## Zr$_{2}$Sn$_{3}$O$_{10}$ (No. 65)
DFT (PBE) results
volume: 12.8 A^3/atom

## titania-II (No. 60)
rigid-ion Morse (force field) results
volume: 10.4 A^3/atom
measured: TiO2 (P42/mnm): volume 10.41 Å³/atom (diffraction)

## TiNbO4 (P-421m)
PW91 results
average DOS within approximately ±0.4 eV of the Fermi level: 0.525 states/eV per atom

## YSc$_{2}$AlN$_{4}$ (No. 10)
DFT-LDA results
volume: 11.2 A^3/atom

## Al2PAs (R3m)
DFT (PBEsol) results
C$_{13}$: 42.21 GPa
C$_{33}$: 153.4 GPa
C$_{44}$: 37.41 GPa

## KLaTiO4 (P4/nmm), +1.6% biaxial strain in the (001) plane, other dimensions held
DFT (r2SCAN) results
CBM effective mass: 0.89 m_e

## yttrium indium oxide (YInO$_{3}$) (No. 161)
DFT (PBEsol) results
E$_{form}$: -2.64 eV per atom

## Cs2MnS2 (Ibam), -1% uniaxial strain along [001]
DFT (PBE) results
lattice constant a: 7.489 Å
unit cell dimension b: 14.00 Å
cell length c: 6.460 Å
calculated density: 3.773 g cm⁻³
average nearest-neighbor distance: 2.882 Å
shortest S–X distance (X in the first shell): 2.449 Å
measured: Cs2MnS2 (Ibam): a = 7.589, b = 13.781, c = 6.414 Å (diffraction, on the paper's own axes)

## Mo$_{6}$RuNi (No. 200), -4.5% uniaxial strain along [001], other dimensions held
DFT-LDA results
average DOS within approximately ±0.2 eV of the Fermi level: 1.222 states/eV per atom

## TiSi$_{2}$O$_{6}$ (No. 21), +1.5% biaxial strain in the (001) plane
rigid-ion Morse (force field) results
volume: 15.7 A^3/atom

## Mg$_{2}$H$_{2}$SiO$_{5}$ (No. 44)
PBE+D3(BJ) results
volume: 11.6 A^3/atom

## Sb2SeTe2 (R3m), -0.5% uniaxial strain along [1-100]
hybrid DFT (HSE06) results
calculated band-gap energy: 0.32 eV
measured: unstrained Sb2SeTe2 (R-3m): band gap 0.34 eV (296 K, optical transmission)

## Sr$_{2}$TaSnO$_{6}$ (No. 123), at 5 GPa
DFT (r2SCAN) results
lattice constant a: 5.705 Å
cell length c: 4.022 Å
calculated density: 7.240 g cm⁻³
average nearest-neighbor distance: 2.178 Å

## Ir$_{2}$TlSn$_{2}$ (No. 164)
PET-OMat-S (machine-learned potential) results
E$_{form}$: 0.04 eV per atom

## Mo$_{4}$GaTe$_{8}$ (No. 216), +2% biaxial strain in the (001) plane
DFT (PBE) results
volume: 26.1 A^3/atom

## Zn5S4Te (I-4m2)
DFT (PBEsol) results
reciprocal of the direction-averaged inverse hole effective mass: 0.452 m_e

## Mn7CoCr4O16 (C222)
PBE+U results
E$_{form}$: -2.13 eV per atom

## In$_{2}$Ga$_{3}$P$_{2}$As$_{3}$ (No. 44), -3% uniaxial strain along [001]
DFT (PBEsol) results
lattice constant a: 4.085 Å
unit cell dimension b: 4.106 Å
cell length c: 27.98 Å
calculated density: 5.134 g cm⁻³
average nearest-neighbor distance: 2.443 Å
shortest Ga–X distance (X in the first shell): 2.393 Å

## TiSnSe4, sheet, +2.4% biaxial strain in its plane
DFT (PBE) results
strain energy E$_{s}$: 9.065 meV atom⁻¹
mean in-plane 2D stress (positive = tensile): 1.553 N/m

## GeBiGaTe4 (R3m), -2% biaxial strain in the (0001) plane
rev-vdW-DF2 results
volume: 29.1 A^3/atom

## CrHfCN (No. 123)
DFT (PBE) results
E$_{form}$: -0.73 eV per atom

## W$_{2}$MoSi$_{6}$ (No. 21), +2.4% uniaxial strain along [100]
DFT (PBE) results
calculated band-gap energy: 0.00 eV

## TaNb$_{3}$ (No. 225), +1% biaxial strain in the (001) plane
PET-OMAD-S (machine-learned potential) results
volume: 17.7 A^3/atom

## Li2ZnTiH8 (P-1)
DFT (PBEsol) results
longest Li bond length in the first coordination shell: 2.204 Å

## magnesia (MgO) (No. 223), -2% biaxial strain in the (001) plane
DFT (PBE) results
strain energy E$_{s}$: 8.252 meV atom⁻¹
mean in-plane stress (negative in compression): -4.375 GPa

## Pt$_{3}$Ag$_{3}$SnSb (No. 25)
SevenNet-l3i5 (machine-learned potential) results
E$_{form}$: -0.16 eV per atom

## Ru$_{2}$CoPtSi$_{8}$ (No. 99)
DFT (PBE) results
volume: 14.8 A^3/atom

## Ag$_{2}$PdSn (No. 156)
DFT (PBEsol) results
calculated band-gap energy: 0.00 eV

## orthorhombic ZnSb (Pbca), +1% uniaxial strain along [100]
DFT (r2SCAN) results
volume: 24.6 A^3/atom
measured: unstrained ZnSb (Pbca): volume 24.41 Å³/atom (diffraction)

## MgZn5O6 (P31m)
GW (G₀W₀@PBE) results
calculated band-gap energy: 2.26 eV

## WMoO$_{6}$, 2D sheet
DFT (PBE) results
remark: doubtful
E$_{vac}$ − E$_{VBM}$: 8.61 eV

## Au$_{8}$O$_{3}$S (No. 111)
DFT (PBEsol) results
volume: 18.6 A^3/atom